Simulation summary

tetragonal In3AlP4 (space group #121)
functional: r²SCAN
remark: without LO-TO splitting
highest-frequency Γ mode without LO–TO splitting: 416 cm-1

rhombohedral Pb4CdSe5 (space group #166)
functional: r²SCAN
remark: without LO-TO splitting
highest-frequency Γ mode without LO–TO splitting: 155 cm-1

trigonal LaCu2InO4 (space group #164)
functional: GGA-PBEsol
remark: without LO-TO splitting
highest-frequency Γ mode without LO–TO splitting: 703 cm-1

cubic CaAlNi4 (space group #216), on the lattice of CaMgNi4
functional: PET-OMat-S (machine-learned potential)
remark: without LO-TO splitting
highest-frequency Γ mode without LO–TO splitting: 293 cm-1

tetragonal Bi2OS2 (space group #129), -1.5% biaxial strain in the (110) plane
functional: HSE06+D3
remark: without LO-TO splitting
highest-frequency Γ mode without LO–TO splitting: 504 cm-1

trigonal RbAgZrF6 (space group #149)
functional: PET-MAD-S 1.6 (machine-learned potential)
remark: without LO-TO splitting
highest-frequency Γ mode without LO–TO splitting: 561 cm-1

CuAu-type copper indium disulfide, -1% biaxial strain in the (001) plane
functional: HSE
remark: without LO-TO splitting
highest-frequency Γ mode without LO–TO splitting: 312 cm-1
observed: unstrained CuInS2 (I-42d): highest zone-centre phonon 328 cm⁻¹ (infrared spectroscopy)

PdNi2Ga (space group P4/mmm)
functional: MACE-MPA-0 (machine-learned potential)
remark: without LO-TO splitting
highest-frequency Γ mode without LO–TO splitting: 232 cm-1

Ag2Cu3Al2 (space group C2/m)
functional: r²SCAN
remark: without LO-TO splitting
highest-frequency Γ mode without LO–TO splitting: 273 cm-1

Cu3Au-type TiPt3, at 8 GPa
functional: HISS+SOC
remark: without LO-TO splitting
highest-frequency Γ mode without LO–TO splitting: 193 cm-1

tetragonal SrMg2InSn (space group #107), +1.8% shear strain between [110] and [001]
functional: HSE
remark: without LO-TO splitting
highest-frequency Γ mode without LO–TO splitting: 233 cm-1

SrCa5O6 (space group C2/m), -0.5% biaxial strain in the (001) plane
functional: r²SCAN
remark: without LO-TO splitting
highest-frequency Γ mode without LO–TO splitting: 483 cm-1

SrPt2ZnIn (space group I-4m2)
functional: PET-OMAD-S (machine-learned potential)
remark: without LO-TO splitting
highest-frequency Γ mode without LO–TO splitting: 172 cm-1

trigonal In6N5As (space group #157)
functional: GAM
remark: without LO-TO splitting
highest-frequency Γ mode without LO–TO splitting: 512 cm-1

tetragonal Ta8Al (space group #139), -0.5% biaxial strain in the (001) plane
functional: GGA-PBEsol
remark: without LO-TO splitting
highest-frequency Γ mode without LO–TO splitting: 306 cm-1

rhombohedral Al2NP (space group #160), on the lattice of Ga2NP
functional: PET-OMat-S (machine-learned potential)
remark: without LO-TO splitting
highest-frequency Γ mode without LO–TO splitting: 670 cm-1

In2Al2PSb3 (space group P-4m2)
functional: r²SCAN
remark: without LO-TO splitting
highest-frequency Γ mode without LO–TO splitting: 338 cm-1

La2PTe (space group P4/mmm)
functional: LDA
remark: without LO-TO splitting
highest-frequency Γ mode without LO–TO splitting: 207 cm-1

hexagonal ditungsten trinitride
functional: rVV10
remark: without LO-TO splitting
highest-frequency Γ mode without LO–TO splitting: 673 cm-1

orthorhombic AtCl3 (space group #36)
functional: rVV10
remark: doubtful: it relaxed to a cell whose proportions differ from the given one's by over 8%; without LO-TO splitting
highest-frequency Γ mode without LO–TO splitting: 291 cm-1

monoclinic HgSc2Se2Te2 (space group #5)
functional: PET-OMat-S (machine-learned potential)
remark: without LO-TO splitting
highest-frequency Γ mode without LO–TO splitting: 270 cm-1

tetragonal CrPt4 (space group #87)
functional: SevenNet-l3i5 (machine-learned potential)
remark: not the ground state; without LO-TO splitting
highest-frequency Γ mode without LO–TO splitting: 195 cm-1

trigonal RbHgScF6 (space group #149)
functional: GGA-PBEsol
remark: without LO-TO splitting
highest-frequency Γ mode without LO–TO splitting: 470 cm-1

BaTiAs2O8 (space group C2/m)
functional: GGA-PBEsol
remark: without LO-TO splitting
highest-frequency Γ mode without LO–TO splitting: 916 cm-1